Calculated properties

When a neutral missing Si atom (VSi) (site 2 of 2) in ordered Ge0.25Si0.75O2 (#10) (48-atom simulation cell) is calculated with PBE (remark: doubtful: the moment doesn't fit the electron count, so bands are partly filled on this k-mesh), the net spin moment of the cell is 3.02 μB and the largest spin moment on one atom is 0.316 μB.
Experimentally, CuO (C2/c) has a volume of 10.13 Å³/atom (diffraction). We ran BLYP on CuO (copper oxide) (#131) and found that its volume is 11.7 Å³/atom.
When neutral Ga on the As site (GaAs) in GaBPAs (#160) (28-atom simulation cell, with respect to the elemental phases) is calculated with PBEsol, the defect formation energy is 0.95 eV.
We ran PBEsol on a neutral N interstitial in ZrTiSi2 (Pmn21) (32-atom cell, from the pure elements) and found that its defect formation energy is -0.02 eV.
When a Bi-for-Sn substitution (BiSn) in SnSi5 (tin silicide) (#156) (1-in-4 replacement) is calculated with rSCAN, the theoretical gap between filled and empty levels is 0.000 eV.
When the (110) surface plane of Heusler FeCo2In (6.2-Å-thick slab) is calculated with PW91 (remark: doubtful: it includes the strain energy of another functional's geometry), the surface energy is 1.69 J/m2.
We ran r²SCAN on CdHg2Te3 (P3m1) and found that its lattice constant a is 4.650 Å, its lattice constant c is 11.37 Å, its density is 6.990 g/cm³, its mean distance to the nearest neighbour is 2.844 Å and its shortest distance between two atoms is 2.842 Å.
We ran rev-vdW-DF2 on a 2D sheet of alpha-GeSe (layer count 1) (remark: doubtful) and found that its cleavage energy is 0.46 J/m2.